We ran MACE-MPA-0+D3(BJ) (machine-learned potential) on hafnium zirconium titanium sulfide (HfZr2TiS8) (C222, #21) and found that its enthalpy of formation is -1.5 eV/atom. When α-quartz-type GaAsO4 (P3121, #152) is calculated with PBEsol, the enthalpy of formation is -1.5 eV/atom. In the lab, GaAsO4 (P3121) shows a formation enthalpy of -240.6 kcal/mol (298 K). We ran PBE+D3(BJ) on a two-dimensional (2D) nanosheet of ordered WS1.5Se0.5 (Pmc21, #26) (1 ML) and found that its enthalpy of formation is -0.8 eV/atom. When Nb3CN2 (I4/mmm, #139) is calculated with PBEsol, the enthalpy of formation is -1.0 eV/atom. When hafnium zirconium titanium nitride (Hf2ZrTi4N7) (I4mm, #107) is calculated with PBEsol, the enthalpy of formation is -1.9 eV/atom. When HfPdSi (Pnma) is calculated with AM05 (remark: doubtful: it includes the strain energy of another functional's geometry), the enthalpy of formation is -1.0 eV/atom. We ran SevenNet-l3i5+D3(BJ) (machine-learned potential) on a two-dimensional (2D) nanosheet of ordered W0.25Mo0.75S2 (Pm, #6) (1 ML) and found that its enthalpy of formation is -0.9 eV/atom. When Mo2NbCN2 (P3m1, #156) is calculated with r2SCAN (remark: doubtful: it includes the strain energy of another functional's geometry), the enthalpy of formation is -0.6 eV/atom. When Zr2TiSiO8 (I-4m2) is calculated with LDA (remark: doubtful: it includes the strain energy of another functional's geometry), the enthalpy of formation is -3.5 eV/atom. When SnCd2Mg2SiO8 (Imm2, #44) is calculated with PBEsol, the enthalpy of formation is -2.0 eV/atom. When indium gallium aluminum arsenide (InGaAl3As5) (Cm, #8) is calculated with vdW-DF2, the enthalpy of formation is -0.5 eV/atom. When cubic SrSi2 is calculated with optB86b-vdW (remark: doubtful: it includes the strain energy of another functional's geometry), the enthalpy of formation is -0.4 eV/atom. Experiment gives SrSi2 (I41/amd) a formation enthalpy of -120.9 kJ/mol (298 K, Knudsen effusion mass spectrometry and weight loss). We ran LDA on ZnMg3KAsO3 (Amm2, #38) (remark: doubtful: it includes the strain energy of another functional's geometry) and found that its enthalpy of formation is -1.7 eV/atom. We ran PBE on ReCoP (Pnma) and found that its enthalpy of formation is -0.3 eV/atom. When ZnCdIn2Al2O8 (Imm2) is calculated with PBE, the enthalpy of formation is -2.0 eV/atom. When Al12P9Sb2As (Cm, #8) is calculated with PBE, the enthalpy of formation is -0.5 eV/atom. We ran PBE on Ge3N4 (I-43d, #220) (remark: doubtful: it includes the strain energy of another functional's geometry) and found that its enthalpy of formation is 0.1 eV/atom. In the lab, Ge3N4 (phase not stated) shows a formation enthalpy of -65.3 kJ/mol (298 K). We ran PBEsol on scandium aluminum gallium nitride (Sc3Al2GaN6) (C2/m, #12) and found that its enthalpy of formation is -1.4 eV/atom. We ran RPBE on tungsten molybdenum nitride (W4Mo3N7) (P-6m2, #187) (remark: doubtful: it includes the strain energy of another functional's geometry) and found that its enthalpy of formation is -0.2 eV/atom. We ran revTPSS on α-FeSO4 (Cmcm) (remark: doubtful: it includes the strain energy of another functional's geometry) and found that its enthalpy of formation is -1.2 eV/atom. Experiment gives FeSO4 (Cmcm) a formation enthalpy of -932 kJ/mol, or -1.61 eV/atom (powder, 298.15 K, enthalpy of solution). When tin oxide (SnO2) (P3221, #154) is calculated with r2SCAN, the enthalpy of formation is -1.5 eV/atom. In experiments on SnO2 (tetragonal, P42/mnm), the formation enthalpy is -2.006 eV/atom (298 K). We ran PBEsol on TaWS2Se2 (Pm) (remark: doubtful: it includes the strain energy of another functional's geometry) and found that its enthalpy of formation is -0.9 eV/atom. We ran PBEsol on ordered Zr0.5Ti0.5S2 (Cmmm, #65) and found that its enthalpy of formation is -1.3 eV/atom. We ran r²SCAN+rVV10 on 1T-HfSe2 (P-3m1, #164) (remark: doubtful: it includes the strain energy of another functional's geometry) and found that its enthalpy of formation is -1.5 eV/atom. We ran revPBE on a two-dimensional (2D) nanosheet of Tl4HF3 and found that its enthalpy of formation is -1.2 eV/atom. When CdZnTe2 (I-42d) is calculated with PET-OMAD-S (machine-learned potential), the enthalpy of formation is -0.4 eV/atom. When GeCSi10 (Cm, #8) is calculated with LDA (remark: doubtful: it includes the strain energy of another functional's geometry), the enthalpy of formation is 0.1 eV/atom. When wolframite-type TaScO4 is calculated with SevenNet-l3i5 (machine-learned potential), the enthalpy of formation is -3.2 eV/atom. We ran PBEsol on vanadium cadmium mercury germanide (V12CdHgGe2) (Fm-3, #202) and found that its enthalpy of formation is -0.1 eV/atom. We ran PBE on W2MoSi6 (C222) and found that its enthalpy of formation is -0.3 eV/atom. When ordered CdSe0.75Te0.25 (Pmm2, #25) is calculated with PBE, the enthalpy of formation is -0.6 eV/atom. When InAgCs2Br2Cl4 (I4/mmm, #139) is calculated with RPBE, the enthalpy of formation is -1.5 eV/atom.